Calculated properties

Sr2CaPt4Sn3 in P-4m2, tetragonal / r2SCAN / V/N: 24 A^3/atom
C15H10BrClO in P-1, triclinic / r2SCAN+rVV10 / V/N: 11 A^3/atom
Sc2TaC2 in C2/c, monoclinic / r2SCAN / V/N: 15 A^3/atom
RbNaPuCl6 in P-31c / r2SCAN+rVV10 / V/N: 32 A^3/atom
ZnCr2O4 in P1, triclinic / r2SCAN+U / V/N: 10 A^3/atom [measured: ZnCr2O4 (Fd-3m): volume = 10.32 Å³/atom (298 K, diffraction)]
KHgRuCl6 in P312, trigonal / r2SCAN+rVV10 / V/N: 28 A^3/atom
CdPaBr6 in C2/m, monoclinic / r2SCAN+rVV10 / V/N: 33 A^3/atom
Y3ZnIn3 in C2/m, monoclinic / r2SCAN / V/N: 26 A^3/atom
BaB2C2 in P4/mbm, tetragonal / r2SCAN / V/N: 13 A^3/atom
Zr4InC2Se in P-6m2, hexagonal / r2SCAN / V/N: 17 A^3/atom
Mn3Te8 in R-3 / r2SCAN+rVV10 / V/N: 28 A^3/atom
Zr6Ir2N in P21/c, monoclinic / r2SCAN / V/N: 19 A^3/atom
Cu2SbCl6 in C2, monoclinic / r2SCAN+U+rVV10 / V/N: 25 A^3/atom
CuHgH2F8 in P-1, triclinic / r2SCAN+rVV10 / V/N: 11 A^3/atom
C20H14CuN10O14S4 in P-1, triclinic / r2SCAN+rVV10 / V/N: 11 A^3/atom
La8MgZn2 in C2/m, monoclinic / r2SCAN / V/N: 32 A^3/atom
ZrPt5Sb in P4/mmm, tetragonal / r2SCAN / V/N: 18 A^3/atom
C4H3ClO4 in P21/c, monoclinic / r2SCAN+rVV10 / V/N: 12 A^3/atom [measured: volume = 12.55 Å³/atom (180 K, diffraction)]
MgZrP2 in R-3m, rhombohedral / r2SCAN / V/N: 19 A^3/atom
V2Ni4Pt3 in C2/m, monoclinic / r2SCAN / V/N: 13 A^3/atom
DyErAg2Te4 in Cmm2, orthorhombic / r2SCAN+rVV10 / V/N: 29 A^3/atom
K3MnCrO8 in R3m, rhombohedral / r2SCAN / V/N: 16 A^3/atom
Fe6RhSi in P4/mmm, tetragonal / r2SCAN / V/N: 12 A^3/atom
CsRb2K3Cl6 in C2/m, monoclinic / r2SCAN+rVV10 / V/N: 34 A^3/atom
VMoPd4 in P4/mmm, tetragonal / r2SCAN / V/N: 15 A^3/atom
K3Ca2PuO6 in C2/m, monoclinic / r2SCAN+U / V/N: 16 A^3/atom
La3P2S in P-3m1 / r2SCAN+rVV10 / V/N: 27 A^3/atom
Zr4BiSbP2 in P-6m2 / r2SCAN / V/N: 22 A^3/atom
CaY4Se5 in I4/m, tetragonal / r2SCAN / V/N: 24 A^3/atom
Ba2Au5Ge in Imm2, orthorhombic / r2SCAN / V/N: 27 A^3/atom
La2PtAu3Sn4 in P-4m2 / r2SCAN / V/N: 24 A^3/atom
K3Y3PuS8 in R-3m, rhombohedral / r2SCAN+rVV10 / V/N: 27 A^3/atom